Computed values

Crystal, Symmetry, Case, Functional, Remark, Result, measured
ordered Hg0.5Zn0.5Te, P-4m2, -, GGA-PBE, -, lowest ω_opt(Γ) (< 0 if imaginary) 29.72 cm-1, -
InAl2N3, P63mc, -, r²SCAN, without LO-TO splitting, highest-frequency Γ mode without LO–TO splitting 860 cm-1, -
rock-salt NaBr, Fm-3m, -, GGA-PBE, without LO-TO splitting, highest-frequency Γ mode without LO–TO splitting 123 cm-1, "NaBr (Fm-3m): highest zone-centre phonon = 135 cm⁻¹ (film, far-infrared transmission)"
TiCo2, P63/mmc, -, GGA-PBE, -, magnetic moment per atom 0.31 μB per atom, -
InGaAlAs3, P3m1, -, MACE-MPA-0 (machine-learned potential), -, bulk modulus 62 GPa, -
SiO2 (silicon(IV) oxide), Cc, +1.2% shear strain between [100] and [010], PET-OMat-S (machine-learned potential), -, strain energy 0.245 meV per atom; shearing stress (τ) 0.385 GPa, -
W3TaS2Se6, P3m1, -, rev-vdW-DF2, -, formation energy -0.71 eV atom⁻¹, -
6H-ZnS, P63mc, -0.8% biaxial strain in the (0001) plane, Stillinger-Weber (force field), -, strain energy 0.890 meV per atom; mean in-plane stress σ∥ (positive = tensile) -0.942 GPa, -
NbMo, Pm-3m, -, AM05, -, density of states within about 0.2 eV of the Fermi energy 0.580 states/eV per atom; Fermi-surface average of vF 8.427 10⁵ m/s, -
Au2CuSn3, C2/m, -, DFT-LDA, -, density of states within about 0.4 eV of the Fermi energy 0.373 states/eV per atom, -
ZrW2TaSi4, Pm, -, GGA-PBE, doubtful: it includes the strain energy of another functional's geometry, formation energy -0.27 eV atom⁻¹, -
Sc4Mn7Al, P-3m1, -2% uniaxial strain along [11-20], GGA-PBEsol, -, density of states within about 0.4 eV of the Fermi energy 1.102 states/eV per atom; strain energy 2.624 meV per atom; σ_uniaxial (tensile > 0) -3.067 GPa, -
ordered ZnS0.75Te0.25, P3m1, -, MACE-MPA-0 (machine-learned potential), -, formation energy -0.68 eV atom⁻¹, -
ordered Hf0.25Zr0.5Ti0.25N, Cccm, -, PET-MAD-S 1.6 (machine-learned potential), -, mean atomic volume 11.4 Å^3/atom, -
W3Ni2Al4, C222, at 7.5 GPa, GGA-PBEsol, -, density of states within about 0.2 eV of the Fermi energy 0.709 states/eV per atom, -
hexagonal Gd2O3, P-3m1, -3% uniaxial strain along [11-20], r²SCAN, -, magnetic moment per atom 2.80 μB per atom, -
Sr3V2O8 (strontium orthovanadate), R-3m, -1.2% uniaxial strain along [0001], GGA-PBEsol, -, mean ε_trans 0.495 %, -
MgZnHf2O6, R3, -0.8% biaxial strain in the (0001) plane, GLLB-SC, -, CBM effective mass 0.49 m_0, -
Ti3Nb3C4, P3m1, -, DFT-LDA, -, density of states within about 0.2 eV of the Fermi energy 0.617 states/eV per atom, -
MgSn3O4, P4mm, -, DFT-LDA, doubtful: it includes the strain energy of another functional's geometry, formation energy -1.75 eV atom⁻¹, -
Sc2InN3, C2/m, +4.5% shear strain between [010] and [100], GGA-PBEsol, -, mean nearest-neighbor separation 2.236 Å; shortest N nearest-neighbour distance 2.194 Å; largest N–ligand distance in the first coordination shell 2.340 Å, -
PtSe, Fm-3m, -, GGA-PBE, -, mean atomic volume 18.7 Å^3/atom, -
Ti2Nb2VN5, I4mm, -, RPBE, doubtful: it includes the strain energy of another functional's geometry, formation energy -1.09 eV atom⁻¹, -
Ru2Co3Zn5, P-6m2, -, SevenNet-0 (machine-learned potential), -, bulk modulus 109 GPa, -
Nb7V, P2/m, +0.8% uniaxial strain along [010], GFN1-xTB (tight binding), -, strain energy 0.619 meV per atom; σ_uniaxial (tensile > 0) 0.989 GPa, -
ordered Sc0.25Al0.75N, P3m1, -, r²SCAN, -, calculated lowest direct band-gap energy E_dir 3.419 eV, -
Sn3Bi2, P-3m1, on the lattice of Pb3Bi2, RPBE, doubtful, density of states within about 0.2 eV of the Fermi energy 0.448 states/eV per atom, -
LaCeH6, R-3m, -1.2% biaxial strain in the (11-20) plane, GGA-PBEsol, -, magnetic moment per atom 0.13 μB per atom, -
ordered InTa0.5Nb0.5O4, I-4m2, -, MACE-MPA-0 (machine-learned potential), -, mean atomic volume 12.7 Å^3/atom, -
ordered Sn0.4Ge0.6Te, C2/m, +3.6% shear strain between [100] and [010], GGA-PBE, -, mean nearest-neighbor separation 2.994 Å; shortest Te nearest-neighbour distance 2.960 Å; largest Te–ligand distance in the first coordination shell 3.230 Å, -
Ni3Ag3In2, Pm, -, GGA-PBEsol, -, density of states within about 0.2 eV of the Fermi energy 0.522 states/eV per atom, -
thiospinel iron thiochromite, -, at 2 GPa, PET-OMat-S (machine-learned potential), -, mean atomic volume 17.2 Å^3/atom, FeCr2S4 (Fd-3m) at ambient pressure: volume = 17.83 Å³/atom (diffraction)